Simulation summary

Ba2Se2S (space group #2) by DFT (r2SCAN) -> transverse speed of sound in a polycrystal 1.811 km/s, elastic Debye temperature 188.1 K
TiNiSi (space group #129) by DFT (LDA) -> volume 13 Å³/atom; vs experiment: TiNiSi (Pnma): volume 13.19 Å³/atom (diffraction)
LuOH (space group #166) by DFT-PBEsol (remark: without LO-TO splitting) -> highest zone-center phonon frequency 1183 cm-1
PdSnBi2 (space group #65) by DFT-PBEsol -> formation energy -0.1 eV/atom
ordered Mg0.4Zn0.6S0.8Te0.2 (space group #160), +1.5% biaxial strain in (0001), no Poisson relaxation by optB88-vdW -> theoretical smallest direct gap 0.189 eV
YWN3 (space group #11) by DFT-PBEsol -> formation energy -1.1 eV/atom
Yb2BiTe (space group #166) by rVV10+U (remark: doubtful: it relaxed to a cell whose proportions differ from the given one's by over 8%) -> volume 33 Å³/atom
ordered In1.5Al0.5S3 (space group #8) by CHGNet 0.3.0+D3(BJ) (machine-learned potential) (remark: without LO-TO splitting) -> highest zone-center phonon frequency 480 cm-1
L21 TaCo2Al, (001) in-plane biaxial strain of -2.25% by SevenNet-0 (machine-learned potential) -> energy relative to the unstrained cell -0.108 meV/atom, mean in-plane stress, positive in tension -0.510 GPa
CuHg2GaTe4 (space group Cm), on the lattice of CuHg2InTe4 by DFT (r2SCAN) -> lowest optical phonon at the zone centre (negative if imaginary) 21.69 cm⁻¹
MgHgS2 (space group R-3m) by GLLB-SC -> mean electron effective mass 0.32 m_e
Au2HgGeTe4 (space group I-42m) by r²SCAN+SOC -> volume 31 Å³/atom